DFT results

## Mn2GaAlPb2 (P4mm, tetragonal), at the lattice parameters of Mn2GaAlSn2
LDA results
calculated band gap: 0.00 eV

## δ′-Ti2N (I41/amd), +1.6% biaxial strain in the (001) plane
PBEsol results
calculated band gap: 0.00 eV

## TiNiCuLi (P4mm, tetragonal)
PBE results
calculated band gap: 0.00 eV

## ilmenite-type manganese metagermanate
LAK results
calculated band gap: 2.33 eV

## alpha-germanium telluride (R3m, rhombohedral), +2.4% strain along [0001], no Poisson relaxation
HSE06@PBE results
remark: doubtful: the step to a band edge, which was taken from another method's bands, may not hold here
calculated band gap: 0.70 eV
observed: unstrained GeTe (R3m): optical gap = 0.8 eV (crystalline, approximate absorption edge, probably Burstein-shifted above the true gap)

## LaZnSbSe (P4/nmm, tetragonal)
LDA results
calculated band gap: 0.00 eV

## 1T-HfSe2 (P-3m1)
HSE03 results
calculated band gap: 0.71 eV
observed: band gap = 1.1 eV

## CdZnF4, sheet
HSE06@PBE results
calculated band gap: 6.36 eV

## PbTi2SnO6 (P4mm, tetragonal), +1.5% (110) biaxial strain, out-of-plane dimension fixed
HSEsol results
calculated band gap: 2.02 eV

## Ge3Si2 (R3m, rhombohedral), +3% biaxial strain parallel to (100)
vdW-DF-C09 results
calculated band gap: 0.00 eV
observed: Si0.4Ge0.6 (alloy, amorphous): optical gap = 1.53 eV (film, hydrogenated (about 10 at.% H), E04 gap (absorption 10^4 cm-1), photothermal deflection spectroscopy)

## Hf3ZrS6Se2 (Cm), +1.2% biaxial strain in the (100) plane
vdW-DF-C09 results
calculated band gap: 0.58 eV

## Ga3AlP4 (Cm, monoclinic), +2% (010) biaxial strain, out-of-plane dimension fixed
MS2 results
calculated band gap: 1.88 eV

## PbSiGe2 (P3m1, trigonal), ε_[1-100] = -1.6%, uniaxial
RPBE results
calculated band gap: 0.00 eV

## BYNO (Fm-3m, cubic), +1% biaxial strain parallel to (111)
HSE06@PBE results
calculated band gap: 4.80 eV
observed: unstrained Ba2YNbO6 (Fm-3m): band gap = 3.8 eV (powder, diffuse reflectance)

## MgSn3Zn2O6 (P3m1, trigonal)
HSE06 results
calculated band gap: 1.34 eV

## MoReSSe3 (P3m1), at 4 GPa
SCAN results
calculated band gap: 0.00 eV

## CaIn2Si2 (P4mm), +2% biaxial strain in the (001) plane
WC results
calculated band gap: 0.00 eV

## BaHfO2F2 (R3m)
HSE06@PBE results
calculated band gap: 6.35 eV

## wurtzite magnesium telluride, -3.6% biaxial strain parallel to (0001)
LDA results
calculated band gap: 2.19 eV
observed: unstrained MgTe (β, wurtzite, P63mc): band gap = 3.49 eV (direct)

## CsRbMnHgF6 (P4/nmm, tetragonal)
PBEsol results
calculated band gap: 1.41 eV

## MgCdZn2O4 (P3m1, trigonal), ordered P3m1 structure with 30% unlike-atom pairs
HSE06@PBE results
calculated band gap: 1.81 eV

## Sn2S3Se (Pmc21, orthorhombic), ε_[010] = +1.2%, uniaxial
HSE06@PBE results
calculated band gap: 1.31 eV

## CsKMgSe2 (P-4m2)
PBE0@PBE results
calculated band gap: 3.19 eV

## TiNiCu (I4mm), +1% uniaxial strain along [110]
vdW-DF2 results
calculated band gap: 0.00 eV

## Ga3AsP2O12 (C2, monoclinic), +0.8% biaxial strain parallel to (001)
HSE06@PBE results
calculated band gap: 5.81 eV

## TiSi3O8 (Cmmm), -2.4% biaxial strain in the (100) plane, other dimensions held
r2SCANh results
calculated band gap: 3.41 eV

## Ni6AlBi (Pmm2, orthorhombic)
LDA results
calculated band gap: 0.00 eV

## Pt3NiGe2Si2 (Pm, monoclinic), ε_[001] = -1.2%, uniaxial
vdW-DF-cx results
calculated band gap: 0.00 eV

## HgCd3S3Te (Cm, monoclinic), at the lattice parameters of HgZn3S3Te
HSEsol results
remark: doubtful: a control may not isolate what it is meant to, or may not be quite as described
calculated band gap: 0.92 eV

## half-Heusler ZrPdSn
revPBE results
calculated band gap: 0.47 eV

## MnSb2F12 (P-1, triclinic)
HSE06 results
calculated band gap: 4.29 eV

## TiZrO4 (R-3m)
PBEsol results
calculated band gap: 1.52 eV
observed: TiZrO4 (alloy, Pbcn): band gap = 3.65 eV (diffuse reflectance at room temperature)